According to DFT-HSE06, Rb2KGaF6 (R3) has a calculated direct gap E_g^dir of 8.31 eV.
According to DFT-HSE06, Cs5S2Cl (P212121) has a calculated E_gap of 3.1 eV.
According to r2SCAN+rVV10, γ-GeSe (P63mc) has a mean atomic volume of 24 Å3/atom. In experiments on GeSe (Pnma), the volume is 22.91 Å³/atom (diffraction).
According to DFT-r2SCAN, LaCd3Bi3 (R3m) has a mean atomic volume of 34 Å3/atom.